First-principles data

Within SevenNet-0 (machine-learned potential), RuFe3Be4Si4 [Imm2, No. 44] is found to have an atomic volume of 10 A^3/atom. Within rVV10, an O dopant on a N site (O_N) in r-BN [R3m, No. 160] (1-in-32 replacement) (remark: doubtful: the moment doesn't fit the electron count, so bands are partly filled on this k-mesh) is found to have a calculated largest eigenvalue gap in the neighborhood of the Fermi level of 3.794 eV and a calculated E_LUMO − E_HOMO of 0.000 eV. As measured, undoped BN (3-layer polytype, R3m) has an optical gap of 5.95 eV (8 K, micro-photoluminescence). Within hybrid DFT (HSE06), the (001) surface of LuTaO4 [C2/m] (13.4 Å film) is found to have an E_vac − E_CBM of 3.4 eV. Within DFT (PBEsol), the (100) surface of Au5Ga2Ge2 [C2/m] (10.7 Å film) is found to have an electron work function of 4.5 eV. Within DFT (PBEsol), U2PN2 [I4/mmm, No. 139] is found to have a C44 of -18.01 GPa and a maximum spin magnetic moment on a single atom of 1.071 Bohr magnetons. Experiment gives U2PN2 (P-3m1) an ordered moment of 1.7 μB (for U, 4.2 K). Within r2SCAN+rVV10, a (10-10)-oriented surface of CoZrC [P-62m, No. 189] (10.3-Å-thick slab) is found to have a N(E) within ~0.2 eV of EF of 0.210 states/eV per atom, an electron spin polarization in an energy window around EF of 2.72 % and a maximum spin magnetic moment on a single atom of 1.582 Bohr magnetons. Within PET-MAD-S 1.6 (machine-learned potential), a (001)-oriented surface of AgYSi [Pnma, No. 62] (11.9-Å-thick slab) is found to have a surface energy γ of 1.6 J/m². Within ωB97X, SnMg2SiN4 [P21, No. 4] is found to have a calculated largest eigenvalue gap in the neighborhood of the Fermi level of 8.747 eV and a calculated E_LUMO − E_HOMO of 8.747 eV. Within DFT (r2SCAN), a S dopant on a N site (S_N) (next to 3 Ta and 3 Ti) in W2TaTi2N5 [P3m1, No. 156] (1-in-20 replacement) is found to have a N(E) within ~0.4 eV of EF of 0.400 states/eV per atom. PtRh2Mn3 [P-3m1, No. 164] was studied in DFT (PBEsol), where its compression modulus equals 200 GPa. A neutral interstitial O atom (O_i) in Sc2C3N6 [C2/m, No. 12] (33-atom cell, μi = μi(pure element)) was studied in DFT-LDA (remark: doubtful: it includes the strain energy of another functional's geometry), where its E_f equals -0.2 eV. An As dopant on a Ge site (As_Ge) in Nb2TaGe2 [P4/mbm, No. 127] (1-in-12 replacement) was studied in DFT (r2SCAN), where its N(E) within ~0.4 eV of EF equals 0.525 states/eV per atom.